Calculated properties

* Ag2Nb(S2)(P2S6) (space group Pnma): revPBE+D3 lattice parameter along the a axis 11.853 Å, lattice parameter b 26.408 Å, c 6.571 Å; vs measured: a = 12.219, b = 26.372, c = 6.752 Å (diffraction, on the paper's own axes)